Computed values

## Li2Tl [Cmcm]
r2SCAN results
highest vibration at Γ, without the longitudinal shift: 347 cm⁻¹
lowest optical vibration: 34 cm⁻¹
root-mean-square frequency of the vibrations: 227 cm⁻¹

## Li7BaCd [P4/mmm]
r2SCAN+rVV10 results
highest vibration at Γ, without the longitudinal shift: 356 cm⁻¹
lowest optical vibration: 23 cm⁻¹
frequency of Ba in step with its own copies: 55 cm⁻¹

## RbOs2P2 [I4/mmm]
r2SCAN results
highest vibration at Γ, without the longitudinal shift: 353 cm⁻¹
lowest optical vibration: 69 cm⁻¹
frequency of Rb in step with its own copies: 73 cm⁻¹

## KIO3 [I23]
r2SCAN results
highest vibration at Γ, without the longitudinal shift: 800 cm⁻¹

## Pb2MgF6 [P-3m1]
r2SCAN+rVV10 results
highest vibration at Γ, without the longitudinal shift: 473 cm⁻¹

## KOCN [P-3m1]
r2SCAN results
highest vibration at Γ, without the longitudinal shift: 2302 cm⁻¹
strongest Raman line between 120 and 400 cm⁻¹: 129 cm⁻¹
scattering efficiency of the strongest Raman line between 120 and 400 cm⁻¹: 203.7 10⁻⁹ per cm and steradian
scattering efficiency of all the Raman lines between 120 and 400 cm⁻¹, longitudinal ones aside: 203.9 10⁻⁹ per cm and steradian
share of the strongest Raman line between 120 and 400 cm⁻¹ in the spectrum's area: 72 %

## KAlMo2O8 [P-3m1]
r2SCAN results
highest vibration at Γ, without the longitudinal shift: 1016 cm⁻¹
strongest Raman line between 120 and 400 cm⁻¹: 376 cm⁻¹
scattering efficiency of the strongest Raman line between 120 and 400 cm⁻¹: 170.2 10⁻⁹ per cm and steradian
scattering efficiency of all the Raman lines between 120 and 400 cm⁻¹, longitudinal ones aside: 263.9 10⁻⁹ per cm and steradian
share of the strongest Raman line between 120 and 400 cm⁻¹ in the spectrum's area: 30 %
experimental value: highest zone-centre phonon 1003 cm⁻¹ (powder, 295 K, Raman spectroscopy)

## CaMgBr4 [R-3m]
r2SCAN+rVV10 results
highest vibration at Γ, without the longitudinal shift: 298 cm⁻¹
strongest Raman line between 120 and 400 cm⁻¹: 143 cm⁻¹
scattering efficiency of the strongest Raman line between 120 and 400 cm⁻¹: 160.1 10⁻⁹ per cm and steradian
scattering efficiency of all the Raman lines between 120 and 400 cm⁻¹, longitudinal ones aside: 179.0 10⁻⁹ per cm and steradian
share of the strongest Raman line between 120 and 400 cm⁻¹ in the spectrum's area: 84 %

## RbSbF6 [R-3]
r2SCAN+rVV10 results
highest vibration at Γ, without the longitudinal shift: 641 cm⁻¹
strongest Raman line between 120 and 400 cm⁻¹: 288 cm⁻¹
scattering efficiency of the strongest Raman line between 120 and 400 cm⁻¹: 16.4 10⁻⁹ per cm and steradian
scattering efficiency of all the Raman lines between 120 and 400 cm⁻¹, longitudinal ones aside: 27.0 10⁻⁹ per cm and steradian
share of the strongest Raman line between 120 and 400 cm⁻¹ in the spectrum's area: 16 %

## BeICl [I212121]
r2SCAN+rVV10 results
highest vibration at Γ, without the longitudinal shift: 568 cm⁻¹
strongest Raman line between 120 and 400 cm⁻¹: 217 cm⁻¹
scattering efficiency of the strongest Raman line between 120 and 400 cm⁻¹: 56.1 10⁻⁹ per cm and steradian
scattering efficiency of all the Raman lines between 120 and 400 cm⁻¹, longitudinal ones aside: 81.9 10⁻⁹ per cm and steradian
share of the strongest Raman line between 120 and 400 cm⁻¹ in the spectrum's area: 22 %

## LaAu3Al2 [P6/mmm]
r2SCAN results
highest vibration at Γ, without the longitudinal shift: 312 cm⁻¹
lowest optical vibration: -22 cm⁻¹

## antiperovskite Ca3SbN
r2SCAN+rVV10 results
highest vibration at Γ, without the longitudinal shift: 330 cm⁻¹
frequency of the strongest infrared line: 330 cm⁻¹
share of the strongest infrared line in the strength of all: 84 %
strength of the strongest infrared line: 4226 km/mol per formula unit
strength per volume of all the infrared lines: 44.88 km/mol per Å³

## BaHfCl6 [R-3]
r2SCAN results
highest vibration at Γ, without the longitudinal shift: 332 cm⁻¹
strongest Raman line between 120 and 400 cm⁻¹: 168 cm⁻¹
scattering efficiency of the strongest Raman line between 120 and 400 cm⁻¹: 145.7 10⁻⁹ per cm and steradian
scattering efficiency of all the Raman lines between 120 and 400 cm⁻¹, longitudinal ones aside: 285.4 10⁻⁹ per cm and steradian
share of the strongest Raman line between 120 and 400 cm⁻¹ in the spectrum's area: 48 %

## ThB6 [Pm-3m]
r2SCAN results
highest vibration at Γ, without the longitudinal shift: 1328 cm⁻¹
lowest optical vibration: 181 cm⁻¹
root-mean-square frequency of the vibrations: 678 cm⁻¹

## La3B2N3 [Cm]
r2SCAN results
highest vibration at Γ, without the longitudinal shift: 1055 cm⁻¹
lowest optical vibration: 90 cm⁻¹
root-mean-square frequency of the vibrations: 459 cm⁻¹

## AsOCl [P2_1]
r2SCAN results
highest vibration at Γ, without the longitudinal shift: 778 cm⁻¹
strongest Raman line between 120 and 400 cm⁻¹: 323 cm⁻¹
scattering efficiency of the strongest Raman line between 120 and 400 cm⁻¹: 1250.8 10⁻⁹ per cm and steradian
scattering efficiency of all the Raman lines between 120 and 400 cm⁻¹, longitudinal ones aside: 1534.2 10⁻⁹ per cm and steradian
share of the strongest Raman line between 120 and 400 cm⁻¹ in the spectrum's area: 52 %